We ran GGA-PBEsol on Ag₂FeBr₄ (space group No. 65) and found that its net spin moment is 0.6 μB per atom.

We ran LDA+SOC on cubic perovskite SrFeO₃ (space group No. 221) and found that its net spin moment is 0.7 μB per atom. When it is measured, the saturation moment per atom is 0.7 μB (in a saturating field, 4 K, pulsed-field magnetization along [111]).

When Fe₂Pt₂Ga (space group No. 12) is calculated with DFT-LDA, the net spin moment is 1.1 μB per atom.

We ran optB86b-vdW+SOC on Ag₃CoAl₄ (space group No. 123) and found that its net spin moment is 0.1 μB per atom.

We ran HSE on TaFe₄Pd (space group No. 216) and found that its net spin moment is 1.7 μB per atom.

When LaFeCo₂ (space group No. 166) is calculated with r²SCAN, the net spin moment is 1.2 μB per atom.

When CrC₂ (space group No. 191) (using the CrB₂ cell parameters) is calculated with SCAN, the net spin moment is 0.8 μB per atom.

When TiMn₂Ga (space group No. 225) is calculated with GGA-PBEsol (remark: doubtful), the net spin moment is 0.7 μB per atom.

We ran GGA-PBEsol on AgMn2GaTe4 (space group I-42m) and found that its net spin moment is 0.0 μB per atom.

When TiCuAu (space group No. 107) is calculated with HSE, the net spin moment is 0.2 μB per atom.

When Fe2AlGe (space group P4/mmm) is calculated with r²SCAN, the net spin moment is 0.1 μB per atom.

We ran BLYP on CmNi₂ (space group No. 227) and found that its net spin moment is 0.0 μB per atom.